DFT results

We ran r2SCAN on breithauptite (nickel antimonide) and found that its calculated energy band gap is 0.00 eV.
We ran r2SCAN+D3(BJ) on AlOCl [Pmmn] and found that its calculated energy band gap is 6.80 eV.
When a (112̄0)-oriented surface of BaZrS₃ (barium zirconium sulfide) [P3m1] (4.5 Å slab) is calculated with HSE06@PBE, the calculated energy band gap is 3.82 eV. Experimentally, bulk BaZrS3 (distorted perovskite, Pnma) has a band gap of 1.85 eV (ceramic, optical measurement).
When the ordered Cd₀.₅Zn₀.₅S(112̄0) surface [R3m] (3.9 Å slab) is calculated with HSE06, the calculated energy band gap is 3.48 eV.
When Al₂S₃ (aluminum sulfide) [R3̄c] is calculated with HSE06, the calculated energy band gap is 3.40 eV. Experimentally, Al2S3 (α, P61) has a band gap of 4.1 eV (300 K).
When Ga₃Al₅P₇Sb [Cm] is calculated with HSE06@PBE, the calculated energy band gap is 1.14 eV.
When the ordered GeS₀.₅Se₀.₅(010) surface [Cm] (7.7 Å slab) is calculated with HSEsol, the calculated energy band gap is 1.25 eV. Experiment gives bulk GeS0.5Se0.5 (alloy, Pnma) a band gap of 1.28 eV (optical absorption).
When a sheet of BiSbSe2Te [R3m] (3 layers) is calculated with HSE06, the calculated energy band gap is 0.83 eV. Experiment gives bulk BiSbSe2Te (alloy, R-3m) a band gap of 0.26 eV (5 K, onset of infrared transmittance).
When ordered Zn₀.₇₅Cd₀.₂₅Se [P4̄3m] is calculated with PBEsol, the calculated energy band gap is 0.99 eV. Experimentally, Zn0.75Cd0.25Se (alloy, F-43m) has a band gap of 2.46 eV (film, 15 K, photoluminescence).
We ran PBEsol on AlScGa₂O₆ [Cm] and found that its calculated energy band gap is 3.00 eV.
We ran HSE06 on ordered Cd₀.₅Zn₀.₅O [P3m1] and found that its calculated energy band gap is 1.48 eV.
When HfTa₂C₃ [I4/mmm] is calculated with PBE, the calculated energy band gap is 0.00 eV.
We ran LAK on a sheet of ZnAlGaP2I2 and found that its calculated energy band gap is 2.23 eV.
We ran LDA on Ga₄P₂AsSb [Cm] (remark: doubtful: the gap is so narrow that the bands may be crossed or inverted) and found that its calculated energy band gap is 0.10 eV.
We ran HSE06 on ZnMgY₄S₈ [F4̄3m] and found that its calculated energy band gap is 2.14 eV.
We ran HSEsol on the ordered Mg₀.₅Zn₀.₅O(010) surface [C2/m] (4.5 Å slab) and found that its calculated energy band gap is 1.61 eV. As measured, Mg0.5Zn0.5O (alloy) has a band gap of 4.5 eV (film, metastable solid solution).